[GFN1-xTB (tight binding)] trigonal TaMo3S6Se2 [#156]: volume = 18.0 Å³/atom
[PBEsol] cubic ordered Cs0.75Rb0.25 [#225], -2% (111) biaxial strain: volume = 98.5 Å³/atom
[PBEsol] orthorhombic manganese cobalt boride MnCo2B [#62]: total magnetic moment per atom = 1.19 Bohr magnetons per atom
[PBEsol] orthorhombic Cd3SeTe2 [#44], 8 GPa: d_max from Se to its first coordination shell = 2.540 Å, volumetric change = -12.16 %
[PBE] monoclinic titanium platinum silicide Ti3PtSi4 [#11]: formation energy = -0.62 eV atom⁻¹
[LDA] ilmenite cadmium metastannate [#148], uniaxially strained by +3% along [0001], zero transverse strain: E_strained − E_unstrained = 5.845 meV atom⁻¹, applied uniaxial stress (σ > 0 for tension) = 5.316 GPa
[PET-OMAD-S+D3(BJ) (machine-learned potential)] cubic Li2NaBi intermetallic [#225] (remark: without LO-TO splitting): highest-frequency Γ mode without LO–TO splitting = 305 cm⁻¹
[MACE-MPA-0 (machine-learned potential)] Mg4MnO5 [I4/mmm]: volume = 10.1 Å³/atom
[PET-OMAD-S (machine-learned potential)] ZrO2 [Pnma]: volume = 20.9 Å³/atom; vs measured: ZrO2 (P21/c): volume = 11.72 Å³/atom (diffraction)
[PBE+D3] monoclinic tin germanide SnGe2 [#12], +2% (001) biaxial strain: volume = 28.6 Å³/atom
[rev-vdW-DF2] trigonal HfSSe [#164]: bulk modulus = 36 GPa
[r²SCAN+rVV10] spinel GeFe2O4, spins antiparallel between neighbouring (001) planes (remark: doubtful: it includes the strain energy of another functional's geometry): energy relative to the ferromagnetically initialized state = 54.35 meV per Fe atom